At the r²SCAN+U level, CsFePdF6 [Pmmm] shows a magnetic moment of 0.0 μ_B/atom.
According to r²SCAN+D4, Bi2PtO2S2 [Cmcm] has a magnetic moment of 0.0 μ_B/atom.
At the r²SCAN level, TbCuO2 [P63/mmc] (remark: 4f moments left out) shows a magnetic moment of 0.0 μ_B/atom.
At the r²SCAN+rVV10 level, NaMnF4 [P21/c] (remark: the magnetic order is undecided) shows a magnetic moment of 0.7 μ_B/atom.
At the vdW-DF-cx level, Ca(OH)Cl [P63mc] shows a magnetic moment of 0.0 μ_B/atom.
At the r²SCAN+rVV10 level, LiSbS2 [C2/c] shows a magnetic moment of 0.0 μ_B/atom.
According to r²SCAN, NaLi2Au4 [I4/mmm] has a magnetic moment of 0.0 μ_B/atom.
As measured, Mn3As2 (C2/m) has a saturation moment per atom of 0.1938 μB (magnetometry). According to r²SCAN, Mn3As2 [P-4m2] has a magnetic moment of 0.0 μ_B/atom.